We ran DFT (PBEsol) on YSc3In2P2N4 (space group C2/m) and found that its D(E) averaged from about 0.4 eV below to about 0.4 eV above E_F is 0.155 states/eV per atom.
We ran rev-vdW-DF2 on a 2D slab of trigonal ordered InTe0.5Se0.5 (space group P3m1, #156) (2-layer-thick film) and found that its ionization energy is 5.38 eV.
We ran DFT (PBEsol) on monoclinic niobium(IV) oxide (NbO2) (space group C2/m, #12) and found that its D(E) averaged from about 0.4 eV below to about 0.4 eV above E_F is 0.315 states/eV per atom.
We ran DFT (PBEsol) on an α-disodium disulfide(10-10) slab (4.4 Å thick) and found that its electron affinity (EA) is 2.49 eV.
When a neutral Al interstitial in Ag2AlGaTe4 (space group I-4) (32-atom cell) is calculated with r2SCAN meta-GGA, the largest displacement of a host atom is 2.318 Å.
We ran PBE+rVV10L on a 2D slab of 3R-zirconium(II) chloride (space group R3m, #160) (thickness 1 layer) and found that its electron affinity (EA) is 3.04 eV.
When WMoSi4 (space group Cmme) is calculated with DFT (PBEsol), the D(E) averaged from about 0.4 eV below to about 0.4 eV above E_F is 0.122 states/eV per atom.
When cubic palladium ditelluride (PdTe2) (space group Pa-3, #205) is calculated with DFT (PBE), the formation energy is -0.29 eV atom⁻¹. When PdTe2 (P-3m1) is measured, the formation enthalpy is -75.75 kJ/mol (298.15 K, solution calorimetry).
We ran PET-OMat-S (machine-learned potential) on In4PSbAs2 (space group Pmm2) and found that its formation energy is -0.19 eV atom⁻¹.
When monoclinic ordered PbS0.5Se0.5 (space group Cm, #8) is calculated with PET-OMAD-S (machine-learned potential), the volume is 27.4 Å³ per atom.
When a φ-In2Ag(101) slab (space group I4/mcm, #140) (6.5 Å thick) is calculated with revPBE (remark: doubtful: it includes the strain energy of another functional's geometry), the surface energy per unit area is 0.34 J m⁻².
When a sheet of ScSbSe2Te (space group R3m) (1 layer) is calculated with PBE+D3(BJ), the mean distance to the closest neighbouring atom is 2.805 Å, the thickness d from the bottommost to the topmost atom is 6.774 Å and the a is 3.990 Å.
When the (100) surface of CoNiAl2 (space group I4/mmm) (8.1 Å film) is calculated with DFT (PBE), the net magnetic moment μ is 0.03 Bohr magnetons per atom.
We ran r2SCAN+rVV10 on the (0001) surface of eta-TiNi3 (space group P63/mmc) (10.4 Å film) (remark: doubtful) and found that its D(E) averaged from about 0.2 eV below to about 0.2 eV above E_F is 0.525 states/eV per atom.
We ran PET-OMat-S (machine-learned potential) on Mg replacing Al (site 1 of 2) in trigonal AlBN2 (space group P3m1, #156) ((0001) biaxial strain ε_∥ = -2% (ordered-cell indexing), 1 of 8 sublattice sites) and found that its substitution energy is 3.29 eV.
We ran r2SCAN+D3(BJ) on Ta substituting for Mo (site 2 of 2) in WMoTe2SSe (space group P1) (1 in 4) and found that its a is 3.405 Å, its b-axis lattice constant is 5.862 Å, its length of lattice vector c is 14.06 Å, its doped-site bond distance d_avg, averaged over the 6 nearest neighbours is 2.646 Å and its relative variation of the volume per atom is 0.459 %.
When an orthorhombic LaSO(110) slab (space group Cmce, #64) (10.9 Å thick) is calculated with PBE0@PBE, the computed electronic band gap is 3.63 eV. Experiment gives LaSO (Cmce) an optical gap of 2.56 eV (the onset of absorption within the sulphur pairs, at an unstated temperature, by diffuse reflectance, on a powder).
When a neutral Os vacancy in CsOs2O6 (space group I41/amd) (36-atom cell) is calculated with DFT (PBE) (remark: doubtful: the average over energy may be far from the value at the Fermi level itself, and can even change the other way), the D(E) averaged from about 0.4 eV below to about 0.4 eV above E_F is 0.482 states/eV per atom.
We ran DFT (PBEsol) on an A-type yttrium sesquioxide(0001) slab (17.4 Å thick) and found that its computed electronic band gap is 4.25 eV. When bulk Y2O3 (Ia-3) is measured, the band gap is 5.7 eV.
We ran DFT (PBE) on the (100) surface of Cu3BrI2 (space group Imm2) (6.3 Å film) and found that its electron affinity (EA) is 3.93 eV.
When a L12 Pt3Mn(111) slab (space group Pm-3m, #221) (4.5 Å thick) is calculated with DFT (PBEsol) (remark: doubtful), the D(E) averaged from about 0.2 eV below to about 0.2 eV above E_F is 1.116 states/eV per atom.
We ran PET-OMAD-S (machine-learned potential) on trigonal VTaN2 (space group P321, #150) and found that its formation energy is -1.23 eV atom⁻¹.
When a (101)-oriented surface of tetragonal vanadium diantimonide (VSb2) (space group I4/mcm, #140) (8.4 Å thick) is calculated with r2SCAN meta-GGA (remark: doubtful: it includes the strain energy of another functional's geometry), the surface energy per unit area is 0.70 J m⁻².
We ran PBEsol+D3 on a neutral Ge vacancy in alpha-quartz GeO2 (space group P3121) (27-atom cell) and found that its computed widest DOS gap near the Fermi level E_F is 1.271 eV and its computed HOMO-LUMO gap is 0.242 eV. When undoped GeO2 (hexagonal, quartz type, P3121) is measured, the band gap is 6.6 eV.
We ran r2SCAN meta-GGA on Cu replacing Si (next to 3 Co, 6 Si and 1 Ti) in trigonal NiCoTiSi6 (space group P3m1, #156) (site fraction 1/24) and found that its substitution energy is 0.95 eV.
When a zinc-blende copper monochloride(110) slab (7.5 Å thick) is calculated with r2SCAN+D3(BJ), the computed electronic band gap is 1.76 eV. In the lab, bulk CuCl (F-43m) shows a band gap of 3.4 eV.
We ran DFT (PBEsol) on a 2D slab of Sn3Se3S2O and found that its ionization energy is 6.12 eV.
We ran DFT (PBE) on a neutral Ti-on-Al antisite (next to 7 Al and 5 Ti) in TiAl3 (space group C2/m) (24-atom cell) and found that its D(E) averaged from about 0.4 eV below to about 0.4 eV above E_F is 0.680 states/eV per atom.
When a neutral N vacancy in WN (space group P63mc) (36-atom cell) is calculated with DFT (PBEsol), the D(E) averaged from about 0.4 eV below to about 0.4 eV above E_F is 0.649 states/eV per atom.
When a neutral vacancy on the N sublattice in w-indium mononitride (36-atom host supercell, N-rich regime) is calculated with DFT (PBE), the formation enthalpy is 1.28 eV.
We ran DFT (PBE) on a neutral vacancy on the C sublattice in trigonal Ta2CN (space group P3m1, #156) (36-atom cell, chemical potentials of the pure elements) and found that its formation enthalpy is 0.44 eV.
We ran DFT (PBEsol) on a monoclinic AgAsO2(001) slab (space group C2, #5) (6.3 Å thick) and found that its surface energy per unit area is 0.32 J m⁻².